First-principles data

Task: estimate the r²SCAN result for SrTiTeO5 (P2_1/m, no. 11).
Answer: mean atomic volume 13.6 Å³ per atom

Task: estimate the r²SCAN result for the (211) surface of MgCoNi (Imma).
Answer: vacuum work function 4.06 eV

Q: What does r²SCAN give for the (211) surface of FeGe2 (Fm-3m)?
A: The vacuum work function is 4.74 eV.

Q: What does r2SCAN+rVV10 give for FeScAlCrTe6 (P21/m)?
A: The net spin moment is 0.30 μ_B/atom.

Task: estimate the r2SCAN+rVV10 result for Al2Te2S (P6_1, no. 169).
Answer: formation energy -0.72 eV atom⁻¹

Task: estimate the evGW0 result for InAl(BO3)2 (R32, no. 155).
Answer: theoretical band gap 6.86 eV

Q: What does r²SCAN give for Y6Co13Cu5 (Amm2, no. 38)?
A: The mean atomic volume is 14.8 Å³ per atom.

Q: What does the RPA on formation and cohesion (on r2SCAN's orbitals) give for TiPt6In (Fm-3m, no. 225) (remark: from hcp Ti)?
A: The ACFDT-RPA formation energy is -0.66 eV atom⁻¹.

Task: estimate the r²SCAN result for Au2SeS4 (P2_1/m, no. 11).
Answer: mass density 5.64 g/cm3, formation energy with respect to competing phases 77 meV/atom and atomisation energy per atom 3.00 eV atom⁻¹

Q: What does HSE06, with r2SCAN's spin-orbit correction give for BaCu2S2 (Pnma, no. 62)?
A: The theoretical cell absorber Eg is 2.07 eV.
In experiments on it, the band gap is 2.3 eV (α).

Task: estimate the r²SCAN result for TiMnH (Pmma, no. 51).
Answer: formation energy -0.24 eV atom⁻¹

Task: estimate the r²SCAN result for Sr2LaSbO6 (P2_1/c, no. 14).
Answer: shear modulus of elasticity 59 GPa and Young's modulus 153 GPa

Q: What does r2SCAN+U give for La6Cr6O17(114) surface (C2, no. 5) (remark: may be polar)?
A: The surface energy per unit area is 1.37 J/m2.

Task: estimate the r²SCAN result for La4CuMn3P3O4Te (Pmm2, no. 25).
Answer: net spin moment 0.00 μ_B/atom

Q: What does r2SCAN+rVV10 give for TaCo3CuAs4 (Pm)?
A: The formation energy is -0.22 eV atom⁻¹.

Task: estimate the r²SCAN result for K14(TeSe2)(PO4)4(11-1) surface (P1, no. 1) (remark: may be polar).
Answer: surface energy per unit area 0.40 J/m2

Q: What does LDA against the same structure relaxed again give for AlPO4 (I4/m) (compare: structure)?
A: The E − E_ref (LDA, ref: lower-energy structure in the trial report) is 267 meV/atom.

Q: What does DD-RSH-CAM with spin-orbit coupling give for Rb2GeF6 (Fdd2, no. 43)?
A: The offset of the lowest direct gap above the band gap calculated with DD-RSH-CAM is 0.00 eV.

Task: estimate the r2SCAN+rVV10 result for Bi2Se3 (P63/m).
Answer: B0 28 GPa
When Bi2Se3 (rhombohedral tetradymite, R-3m) is measured, the bulk modulus is 53 GPa (300 K, high-pressure powder XRD).

Q: What does r²SCAN give for CsBI4 (Pnma, no. 62)?
A: The theoretical band gap is 2.84 eV.

Task: estimate the GGA-PBEsol result for Ti15CrC13 (R3m).
Answer: theoretical band gap 0.00 eV

Task: estimate the r2SCAN+rVV10 result for ZrZnBi2 (Pnma).
Answer: theoretical band gap 0.00 eV

Task: estimate the r²SCAN result for Cu4WO5 (P-42m, no. 111).
Answer: mass density 6.70 g/cm3, atomisation energy per atom 4.97 eV atom⁻¹ and D(EF) 0.095 per eV per atom

Q: What does PBEsol+DMFT at 600 K with a fixed double counting give for Fe2TiGa (Fm-3m, no. 225) (double counting: fixed, bands: pbesol, kelvin: 600)?
A: The spectral weight on magnetic ions normalised to the total at the poorer edge of the DMFT energy gap, assigned 0 if there is no gap or a broad band sets it is 0.00 % and the mean persistent Fe moment (DMFT) is 0.59 μ_B.